Q: What does GFN1-xTB (tight binding) give for trigonal GeSi₁₄C (space group #156)?
A: The V/N is 20.7 Å³/atom.

Task: estimate the GLLB-SC result for InAl3N4 (space group P3m1).
Answer: calculated energy band gap 2.65 eV

In the lab, CdSe (P63mc) shows a volume of 28.05 Å³/atom (diffraction).
Task: estimate the DFT (PBEsol) result for wurtzite cadmium(II) selenide.
Answer: V/N 28.4 Å³/atom

Task: estimate the r2SCAN meta-GGA result for tetragonal Al₂BiLaO₆ (space group #125).
Answer: CBM effective mass 0.58 m_0